DFT results

Crystal	Symmetry	System	Functional	Remark	Result	experimental value
LiIBr2	P6_3/mmc, hexagonal	uniaxially strained by -2% along [1-100]	revPBE0	-	computed smallest direct gap 2.456 eV	-
Sn4Te5	I4/m	-	r²SCAN	-	volume 33.0 Å³ per atom	-
sodium fluorotitanate	P-31m, trigonal	-	PBEsol	-	shear modulus (Hill average) 24.31 GPa; Young's modulus (Hill average) 61.63 GPa; elastic constant C11 69.78 GPa; elastic constant C12 25.49 GPa; elastic constant C13 33.05 GPa	-
Ac4N2O2BrCl	C222, orthorhombic	-	r²SCAN	-	highest zone-centre vibration of the computed cell 574.8 cm⁻¹	-
IrZn2	Fm-3m, cubic	-	rMGGAC	-	density of states within about 0.2 eV of the Fermi level 0.307 states/eV per atom; mean Fermi velocity 7.607 10⁵ m/s	-
BeZn2CdSe4	P-42m	-	GW (G0W0 from r2SCAN)	-	computed smallest direct gap 2.738 eV	-
aluminium nitride	R3m, rhombohedral	-	HSE06	-	computed band gap 5.15 eV	AlN (2H wurtzite, P63mc): band gap 6.3 eV (direct)
BaCu2GeSe4	I222, orthorhombic	under biaxial strain of +1.5% in the (001) plane	r²SCAN	-	lattice constant a 6.626 Å; lattice constant b 7.781 Å; lattice constant c 8.261 Å; density 5.092 g/cm³; mean distance to the nearest neighbour 2.455 Å; shortest distance from Ge to its first shell of neighbours 2.388 Å	unstrained BaCu2GeSe4 (trigonal, P31): density 5.451 g/cm³ (from X-ray cell)
CsKPdC2	P3m1, trigonal	-	LDA	without LO-TO splitting	highest zone-center phonon frequency 1863 cm⁻¹	-
Al2IBr	C2/m, monoclinic	-	rVV10	-	density 3.020 g/cm³; mean distance to the nearest neighbour 2.623 Å; lattice constant a 9.237 Å; lattice constant b 4.791 Å; lattice constant c 13.46 Å; β of the conventional cell 105.6 °	-
RbKNaP	P6_3mc, hexagonal	-	r²SCAN	-	computed band gap 0.71 eV	-
SrCu2SiAs	I4mm, tetragonal	lattice fixed to that of SrPd2SiAs	HSE12s	-	density of states within about 0.2 eV of the Fermi level 0.200 states/eV per atom	-
TaPt2	Immm, orthorhombic	-	r2SCAN+SOC	-	volume 15.8 Å³ per atom	TaPt2 (Cmcm): volume 15.90 Å³/atom (diffraction)
CsOsF6	R-3	-	LDA	-	largest spin moment on one atom 1.909 μB	-
MgPd2Cu	Fm-3m	-	PBEsol	-	resistivity at 300 K 3.4 μΩ cm	-
In3PSb2	Imm2, orthorhombic	-	AM05	-	computed band gap 0.00 eV	-
In2GaAl2P5	R3m, rhombohedral	-	PBEsol	-	hole mass (harmonic mean over directions) 0.245 m_e; shear modulus (Hill average) 40.14 GPa; Young's modulus (Hill average) 102.6 GPa; elastic constant C11 136.9 GPa; elastic constant C12 49.66 GPa	-
Xe	P63/mmc	at 4.5 GPa	HSE06+D3	without LO-TO splitting	highest zone-center phonon frequency 94 cm⁻¹	-
Al5P2As2Sb	I-4m2, tetragonal	-	r²SCAN	-	hole mass (harmonic mean over directions) 0.405 m_e	-
TaPt5	C2/m	-	vdW-DF3-opt2	-	volume 15.5 Å³ per atom	-
CaZn2AlSi	I-4m2, tetragonal	-	SevenNet-0 (machine-learned potential)	-	formation energy -0.28 eV per atom	-
La6Sb2Se3S	C2, monoclinic	-	r²SCAN	-	formation energy -2.04 eV per atom	-
SrPtGe3	I4mm, tetragonal	-	PBEsol	-	density of states within about 0.2 eV of the Fermi level 0.320 states/eV per atom	-
dihafnium sulfide	P6_3/mmc, hexagonal	-	optPBE-vdW	-	volume 19.7 Å³ per atom	-
HfSnS4	I-4, tetragonal	-	PBEsol	without LO-TO splitting	highest zone-center phonon frequency 376 cm⁻¹	-
Hf3W3Ge2Si	P-62m, hexagonal	-	PBEsol	-	elastic constant C33 269.0 GPa; elastic constant C44 122.5 GPa; Poisson's ratio (Hill average) 0.296; longitudinal speed of sound in a polycrystal 4.810 km/s; transverse speed of sound in a polycrystal 2.589 km/s; elastic Debye temperature 338.0 K	-
Rb2NaLiBr4	P4mm	-	PBEsol	-	formation energy -1.72 eV per atom	-
Sr2MgAlIn2	Cm, monoclinic	uniaxially strained by +2.25% along [010]	PBEsol+D3(BJ)	-	density of states within about 0.2 eV of the Fermi level 0.439 states/eV per atom	-
trilithium nitride	Pm-3m, cubic	uniaxially strained by -1% along [001]	r²SCAN	-	computed smallest direct gap 2.043 eV	-
MgTiCuZn	F-43m, cubic	external pressure of 20 GPa	PET-OMat-S (machine-learned potential)	-	lowest optical phonon at the zone centre (negative if imaginary) 167.9 cm⁻¹	-
Ti2VSi2	P4/mbm, tetragonal	uniaxially strained by -1% along [110]	r²SCAN	-	density of states within about 0.2 eV of the Fermi level 0.482 states/eV per atom; energy relative to the unstrained cell 1.265 meV/atom; uniaxial stress, positive in tension -2.912 GPa	-
BeB2C2	Pnnm	-	SCAN0	-	computed band gap 3.07 eV	-